DFT results

Calculations on SiC (space group No. 44) with DFT-PBE yield an atomic volume of 11 A^3/atom. Experiment gives SiC (R3m) a volume of 10.36 Å³/atom (diffraction).
With r²SCAN+rVV10, we obtain for KBS2 (space group C2/m) an E_form of -0.9 eV per atom.
With r²SCAN+U, we obtain for MgNiF6 (magnesium nickel fluoride) (space group No. 148) an atomic volume of 11 A^3/atom.
With r²SCAN+rVV10, we obtain for RbCoI3 (space group Pm-3m) an E_form of -0.7 eV per atom.